DFT results

Al<sub>3</sub>Nb<sub>5</sub>C (P6<sub>3</sub>/mcm) by MS0 (remark: doubtful: it includes the strain energy of another functional's geometry) → heat of formation -0.39 eV per atom
La4Au3Zn (Pmm2) by DFT (PBEsol) (remark: without LO-TO splitting) → ω<sub>max</sub>(Γ) 141 cm⁻¹
hexagonal lanthanum oxide (P-3m1) by GW (G0W0 from PBE) → calculated lowest direct bandgap 5.786 eV; vs measured: La2O3 (C-form, Ia-3): optical gap 5.6 eV (film, onset of strong absorption, UV absorption edge)
Cu<sub>3</sub>Au<sub>4</sub>Ru (Pmmm) by DFT (PBEsol) → calculated bandgap energy 0.00 eV
Ga<sub>2</sub>MnS<sub>2</sub>Se<sub>2</sub> (P1) by DFT (PBEsol) → lowest Γ-point phonon frequency excluding acoustic modes (imaginary reported as negative) 80.27 cm⁻¹
In4Al2N3Sb3 (P3m1), on the lattice of In4Al2N3As3 by LAK → DOS near E<sub>F</sub> (about ±0.4 eV) 0.203 states/eV per atom
W<sub>2</sub>NiLa<sub>2</sub>Sr<sub>2</sub>O<sub>12</sub> (R-3m), P = 5 GPa by DFT (PBEsol) → volume per atom 11.9 Å3/atom
Pb<sub>4</sub>CaTe<sub>5</sub> (I4/m) by DFT (PBEsol) → electron band mass 0.20 mₑ
C26H18Se2 (P-1), at 2 GPa by r2SCAN+D3(BJ) → volume per atom 9.2 Å3/atom; vs measured: C26H18Se2 (P-1) at ambient pressure: volume 11.06 Å³/atom (292 K, diffraction)
Hf2TaZrS8 (P3m1) by vdW-DF2 → DOS near E<sub>F</sub> (about ±0.4 eV) 0.282 states/eV per atom
Mo<sub>4</sub>W<sub>5</sub> (I4/mmm) by PET-OMAD-S (machine-learned potential) → volume per atom 15.5 Å3/atom
AlY<sub>4</sub>P<sub>5</sub> (I4/m) by PET-OMAD-S (machine-learned potential) → bulk modulus K 90 GPa
Mo3S5Se (R3) by rMS-RPBEl (remark: doubtful: it includes the strain energy of another functional's geometry) → heat of formation -0.52 eV per atom
Ru<sub>5</sub>NbGe<sub>4</sub> (P4/mmm) by hybrid DFT (HSE06) → heat of formation -0.41 eV per atom
Pb<sub>2</sub>GeZnTe<sub>4</sub> (Cmmm) by PET-OMat-S (machine-learned potential) (remark: without LO-TO splitting) → ω<sub>max</sub>(Γ) 150 cm⁻¹
RuTeCl (C2/m) by r2SCAN+rVV10 → heat of formation -0.37 eV per atom
B2 AlIr (Pm-3m), ε_[001] = -0.75%, uniaxial by DFT (PBEsol) (remark: doubtful) → Fermi velocity averaged over the Fermi surface 4.019 10⁵ m/s
HfRuI6 (P-31m) by r2SCAN+rVV10 → volume per atom 35.8 Å3/atom
CdGaCsCl<sub>6</sub> (P312) by DFT (PBEsol) → bulk modulus K 18 GPa
AlYCl<sub>6</sub> (C2), -2% biaxial strain parallel to (001) by r2SCAN+D3(BJ) → orientationally averaged effective hole mass (harmonic average) 1.771 mₑ, E<sub>strained</sub> − E<sub>unstrained</sub> 4.912 meV atom⁻¹, mean in-plane normal stress in the tension-positive convention -1.379 GPa
Ag<sub>3</sub>Ta<sub>5</sub> (C2/m), same cell size and shape as Mo<sub>5</sub>Ag<sub>3</sub> by DFT (r2SCAN) → DOS near E<sub>F</sub> (about ±0.2 eV) 0.719 states/eV per atom
Fe<sub>4</sub>MnV (F-43m), same cell size and shape as VMoFe<sub>4</sub> by BEEF-vdW (remark: doubtful) → DOS near E<sub>F</sub> (about ±0.2 eV) 0.859 states/eV per atom, spin polarisation in the vicinity of the Fermi level -16.73 %, largest local magnetic moment (spin contribution) 3.440 μ_B
chi-Co<sub>3</sub>W, -2.4% biaxial strain parallel to (0001) by PET-OMat-S (machine-learned potential) → E<sub>strained</sub> − E<sub>unstrained</sub> 24.34 meV atom⁻¹, mean in-plane normal stress in the tension-positive convention -14.85 GPa
Al<sub>2</sub>PAs (I-42d) by DFT (r2SCAN) → volume per atom 21.6 Å3/atom